When NaMg2AlS4 (I-42m) is calculated with AM05 (remark: doubtful), the m_h* (harmonic average over directions) is 1.873 m₀.

We ran rVV10 on PtTe (R-3m) (+1.2% [1-100] uniaxial strain) and found that its volume is 24.5 Å^3/atom. Experimentally, unstrained PtTe (R-3m) has a volume of 22.65 Å³/atom (diffraction).

When Ba₂Sr₃Pd (Immm) ((001) biaxial strain, ε = -2.4%) is calculated with HSE06, the theoretical bandgap is 0.00 eV.

When InGaAlSb3 (Cc) is calculated with r2SCAN+D4 (remark: doubtful: it includes the strain energy of another functional's geometry), the enthalpy of formation is -0.21 eV/atom.

We ran PET-OMAD-S (machine-learned potential) on Mg3ZnTe4 (P-43m) (+4.5% biaxial strain in the (111) plane) and found that its energy relative to the unstrained structure is 25.85 meV atom⁻¹ and its mean in-plane stress σ_∥ (positive = tensile) is 2.744 GPa.

We ran PBEsol on CdSn₄S₅ (I4) and found that its volume is 23.0 Å^3/atom.

We ran PBEsol on Na₃LiSr₂O₄ (Cm) ((100) biaxial strain, ε = -2%) and found that its static dielectric constant is 11.5.

We ran r2SCAN+D3(BJ) on AlP (P-6m2) and found that its D(E) averaged from about 0.2 eV below to about 0.2 eV above E_F is 0.272 states/eV per atom, its mean magnitude of the group velocity on the Fermi surface is 12.40 10⁵ m/s and its energy difference ΔE with respect to the zincblende phase is 580.3 meV atom⁻¹.

When BaOsRuO6 (P312) is calculated with LAK, the net spin moment is 0.00 μ_B/atom.

We ran r2SCAN on Nb₃N (P-6m2) (remark: doubtful; without LO-TO splitting) and found that its highest phonon wavenumber at q = 0 (without LO–TO splitting) is 551 1/cm.

When MnFe₃ (Pm-3n) is calculated with LAK, the net spin moment is 2.86 μ_B/atom.

We ran HSE06 on Zr₂InN (R3m) and found that its D(E) averaged from about 0.2 eV below to about 0.2 eV above E_F is 0.343 states/eV per atom and its mean magnitude of the group velocity on the Fermi surface is 5.068 10⁵ m/s.